Crystal	Space group	System	Functional	Remark	Result	experiment
C3Si	P-4m2, #115	-	DFT-PBEsol	-	bulk modulus 289 GPa	-
Sb2Se3	Pnma	-0.75% uniaxial strain along [010]	MACE-MPA-0+D3(BJ) (machine-learned potential)	-	volume 27.3 Å³ per atom	unstrained Sb2Se3 (Pnma): volume = 26.92 Å³/atom (diffraction)
forsterite (Mg2SiO4)	Pnma	-1.6% uniaxial strain along [100]	SevenNet-0 (machine-learned potential)	-	energy relative to the unstrained cell 1.271 meV/atom; uniaxial stress, positive in tension -2.396 GPa	-
W2S3Se	-	2D slab, uniaxial Δa/a0 = +1%, with a the shortest lattice vector	GFN1-xTB (tight binding)	-	energy relative to the unstrained cell 1.014 meV/atom; uniaxial stress, positive in tension 1.065 N/m	-
In3Se2S	Cm	-	PBE+D3(BJ)	-	hole mass (harmonic mean over directions) 0.153 m_e	-
MgZnSn2O6	R3, #146	biaxially strained by +2% in the (0001) plane	DFT-PBE	-	volume 12.1 Å³ per atom	-
BaCO3	R32, #155	-	PBE+D4	doubtful: it includes the strain energy of another functional's geometry	energy relative to the Pnma structure 58.81 meV/atom	-
TaSi5C6	P3m1, #156	-	GFN1-xTB (tight binding)	doubtful: the cell is unstable against strain in DFT	bulk modulus 188 GPa	-
ScSb2CoO6	C2/c, #15	-	PBE+U	-	volume 13.4 Å³ per atom	-
GeSi5N8	R-3m	-3% biaxial strain in the (0001) plane	GFN1-xTB (tight binding)	-	energy relative to the unstrained cell 29.79 meV/atom; mean in-plane stress, positive in tension -18.22 GPa	-
In4Al3P7	R3m	-	DFT-PBE	-	formation energy -0.37 eV per atom	-
In2NiSn	Fm-3m, #225	-	DFT (LDA)	-	lowest optical phonon at the zone centre (negative if imaginary) -68.52 cm⁻¹	-
InGaSe2	I222, #23	-	DFT-r2SCAN	-	lattice constant a 6.559 Å; lattice constant b 7.941 Å; lattice constant c 8.023 Å; density 5.444 g/cm³; mean distance to the nearest neighbour 2.670 Å	-
AlBN2	R3m, #160	-	MS2	-	volume 8.2 Å³ per atom	-
TaWMo2S8	Pmm2, #25	-	GFN1-xTB (tight binding)	-	bulk modulus 59 GPa	-
NbWTiVO8	Cm, #8	-	MACE-MPA-0 (machine-learned potential)	without LO-TO splitting	highest zone-center phonon frequency 791 cm⁻¹	-